crystal	space group	case	method	remark	result	lab value
RbCuSe	P63/mmc	-	SevenNet-l3i5 (machine-learned potential)	-	E_f -0.67 eV/atom	-
C₄Ge₄PbSi₆Sn	Amm2	-	OFR2	doubtful: it includes the strain energy of another functional's geometry	E_f 0.34 eV/atom	-
Co₄Fe₃Ga	P4/mmm	-	PBEsol	-	net spin moment 1.76 μB per atom	-
W3Ru2Ni	P4/mmm	-	LDA	-	N(E) within ~0.2 eV of E_F 0.897 states/eV per atom	-
Ag₂CdCs₂MgS₄	C222	-	r2SCAN	-	median energy of optical excitations 6.243 eV	-
Se₅SnZn₄	I4/mmm	at 5 GPa	PBEsol	-	calculated electronic band gap 0.00 eV	-
CoFeLa	Imma	on the lattice of ScFeCo	PBEsol	-	net spin moment 0.53 μB per atom	-
Ag4Al3	I4mm	-	WC	doubtful	N(E) within ~0.2 eV of E_F 0.394 states/eV per atom	-
C₂Ge₃Si₅	Cm	at 3 GPa	r2SCAN	-	volume per atom 16.1 Å³/atom	-
CoGa₈La₂	P4/mmm	+2% uniaxial strain along [100]	r2SCAN	-	volume per atom 19.9 Å³/atom	-
inverse Heusler Fe2CoSi	F-43m	+1% biaxial strain in the (001) plane	r2SCAN	-	net spin moment 1.33 μB per atom	unstrained Fe2CoSi (inverse Heusler Xa (Hg2CuTi type), F-43m): saturation moment per atom = 1.248 μB
C₄H₉N₇	P2₁/m	-	r2SCAN+D3(BJ)	-	calculated electronic band gap 5.27 eV	-
AlAg	Pmma	-	MACE-MPA-0 (machine-learned potential)	-	volume per atom 16.7 Å³/atom	AlAg (R-3m): volume = 17.18 Å³/atom (diffraction)
EuLiTeF	P4/nmm	-	HSE06	-	maximum local spin moment 6.882 μ_B	-
CdN₄SrTi₂	P4mm	-	PBEsol	-	volume per atom 13.5 Å³/atom	-
NiGeO3	R32	R32 order with 88% unlike pairs	PBEsol	not the ground state	E_f -1.25 eV/atom	-
Fe₃RuTi₄	I4/mmm	I4/mmm order with 50% unlike pairs	PET-OMat-S (machine-learned potential)	-	speed of sound (shear waves, polycrystal) 3.599 km/s; Debye characteristic temperature from elastic data 503.0 K	-
LiTe₂V	P6₃/mmc	-	MN12-SX	doubtful: the gap is so narrow that the bands may be crossed or inverted	calculated electronic band gap 0.12 eV	-
PtSe₃TeZr	Pm	-1.5% uniaxial strain along [001]	rev-vdW-DF2	-	volume per atom 23.7 Å³/atom	-
La2Co2O5	Pbam	-	PBEsol	doubtful	E_f -2.32 eV/atom	-
CrRh5	P4/mmm	-	AM05	-	calculated electronic band gap 0.00 eV	-
CdHg₃Se₇Zn₃	R3m	-	WC	doubtful: it includes the strain energy of another functional's geometry	E_f -0.42 eV/atom	-
BaNi₂Sb₂	I4/mmm	-	PBEsol+DMFT	-	maximum long-time d-shell magnetic moment in the paramagnetic phase 0.067 μ_B; largest unscreened (instantaneous) d-shell local moment 0.939 μ_B; quasi-particle mass in units of the bare band mass 1.277	-
BaSn₂Te₃	P3̄m1	+1.2% uniaxial strain along [0001]	GLLB-SC	-	calculated minimum direct band gap 1.158 eV	-